compound	space group	method	volume [Å³ per atom]	experimental value
B2 titanium nickelide	-	PET-OMATPES (a learned potential that was trained on r²SCAN), at its own relaxed structure and not DFT's	13.3	TiNi (P21/m): volume 13.64 Å³/atom (diffraction)
LaAu	Pnma	MS2	26.8	-
vacancy-ordered double perovskite Cs2TeBr6	Fm-3m	LAK	37.2	volume 35.85 Å³/atom (diffraction)
NiSO4·H2O	C2/c	vdW-DF3-opt2	9.4	volume 9.49 Å³/atom (113 K, diffraction)
C15 PrPt$_2$	-	RPBE	20.5	volume 19.09 Å³/atom (diffraction)
wurtzite GaN	P63mc	RPBE	12.0	volume 11.52 Å³/atom (diffraction)
anti-NiAs-type chromium(I) hydride	-	r²SCAN+D3	7.6	-
Ni$_2$ZrSn	Fm-3m	r²SCAN	15.4	volume 15.38 Å³/atom (diffraction)